According to OFR2, Ta2SiSeTe in P3m1 (+2% uniaxial strain along [1-100], other dimensions held) has a D(E) averaged from about 0.2 eV below to about 0.2 eV above EF of 0.286 states/eV per atom.

At the SevenNet-l3i5 (machine-learned potential) level, Ti7Cr6 in R-3m shows an elastic stiffness constant C44 of 24.24 GPa, a νH of 0.406, a longitudinal wave speed cL in a polycrystal of 6.044 km s⁻¹, a transverse elastic wave velocity in the polycrystal of 2.403 km s⁻¹ and a Debye characteristic temperature from elastic data of 332.6 K.

According to PBEsol+DMFT, ZrMn₆GaSi₅ in P6̄m2, hexagonal has a maximum PM-phase persistent d-shell moment of 1.466 μ_B, a max. instantaneous d moment of 2.364 μ_B and a m*/m_band of 3.259.

At the r2SCAN level, ZrSi₂ (zirconium disilicide) in Cmcm, orthorhombic (+1.5% uniaxial strain along [100]) shows a unit-cell parameter a of 3.743 angstrom, a unit-cell parameter b of 14.80 angstrom, a lattice parameter c of 3.654 angstrom, a density ρ of 4.836 g/cm³, an average nearest-neighbour interatomic distance of 2.580 angstrom and a shortest Zr–X distance (X in the first shell) of 2.733 angstrom. In experiments on ZrSi2 (Cmcm), a = 3.697, b = 14.74, c = 3.666 Å (powder, Debye-Scherrer X-ray diffraction, on the paper's own axes). In experiments on unstrained ZrSi2 (orthorhombic, Cmcm), the density is 4.88 g/cm³ (theoretical density).

According to LDA, ordered Zn₀.₈₇₅Hg₀.₁₂₅Se₀.₈₇₅Te₀.₁₂₅ in P3m1, trigonal (+2% uniaxial strain along [0001]) has a calculated band gap of 0.00 eV.

According to r2SCAN+D3(BJ), Si2H6O2S in Cmcm (remark: doubtful: two programs disagree under rVV10) has an average electron effective mass of 1.01 mₑ.

According to r2SCAN, KCdFBrCl in P1, triclinic (remark: doubtful) has a mh* (harmonic average over directions) of 3.729 mₑ.

According to PBEsol+DMFT, Ir₁₂Co₂Ni in I4/m, tetragonal has a maximum PM-phase persistent d-shell moment of 0.545 μ_B, a max. instantaneous d moment of 1.577 μ_B and a m*/m_band of 1.276.